We ran GGA-PBEsol on tetragonal DyCo2Si2 (I4/mmm, #139) and found that its atomic volume is 14.1 Å3/atom. In experiments on it, the volume is 14.71 Å³/atom (diffraction).
When trigonal Ga8N5P3 (P3m1, #156) is calculated with PET-OMat-S (machine-learned potential), the atomic volume is 14.8 Å3/atom.
We ran PW91 on ZrV2 (Fd-3m) (on the lattice of ZrFe2) and found that its DOS within ~0.2 eV of E_F is 1.327 states/eV per atom.
When WPtSi (Cmcm) is calculated with LDA, the atomic volume is 14.5 Å3/atom.
We ran GGA-PBE on Ruddlesden-Popper Ba2SnO4 and found that its softest optical mode frequency at q = 0 (negative if unstable) is 84.25 cm⁻¹.
We ran PET-MAD-S 1.6 (machine-learned potential) on orthorhombic V3GeTe5Se (Fmm2, #42) (+1.5% shear deformation between [010] and [001]) and found that its E_strain is 0.820 meV per atom and its τ is 0.832 GPa.
When tetragonal BaSrHf2O6 (P4/mmm, #123) (uniaxial strain ∥ [001]: +1%) is calculated with GGA-PBEsol, the effective mass of electrons is 0.47 mₑ.
When monoclinic WMo3S4Se4 (Cm, #8) (uniaxial strain ∥ [001]: +4.5%) is calculated with MACE-MPA-0+D3(BJ) (machine-learned potential), the E_strain is 15.62 meV per atom and the axial stress under uniaxial loading (tensile positive) is 5.758 GPa.
We ran GGA-PBEsol on monoclinic RbCOF3 (P21/c, #14) and found that its E_form is -2.07 eV atom⁻¹.
When tetragonal SrAl4 (I4/mmm, #139) (under biaxial strain of +1.6% in the (100) plane) is calculated with GGA-PBEsol, the softest optical mode frequency at q = 0 (negative if unstable) is 68.18 cm⁻¹.
When tetragonal Sr3Cr2O5Br2 (I4/mmm, #139) is calculated with GGA-PBEsol, the crystal density is 5.163 g/cc, the mean NN distance is 2.286 Å, the lattice parameter a is 3.915 Å, the c lattice constant is 25.45 Å and the average distance from the Cr site to its 5 nearest neighbors is 1.949 Å.
We ran r2SCAN+D3(BJ) on schiavinatoite (BNbO4) (remark: without LO-TO splitting) and found that its maximum zone-center phonon frequency (no LO-TO splitting) is 994 cm⁻¹.
We ran GGA-PBEsol on tetragonal Sc6GaAlC2 (P4/mmm, #123) and found that its lattice parameter a is 4.451 Å, its c lattice constant is 8.903 Å, its crystal density is 3.676 g/cc and its mean NN distance is 2.407 Å.
When monoclinic YAlN2 (C2/m, #12) is calculated with GGA-PBEsol, the aggregate shear-wave velocity V_S is 4.397 km/s and the Debye characteristic temperature from elastic data is 631.3 K.
We ran MACE-MPA-0 (machine-learned potential) on tetragonal Cr2Fe2C (P4/mmm, #123) (uniaxial strain ∥ [001]: -2%) and found that its E_strain is 5.046 meV per atom and its axial stress under uniaxial loading (tensile positive) is -7.743 GPa.
We ran GGA-PBE on AlGa3N3As (Cm) and found that its DOS within ~0.2 eV of E_F is 0.071 states/eV per atom.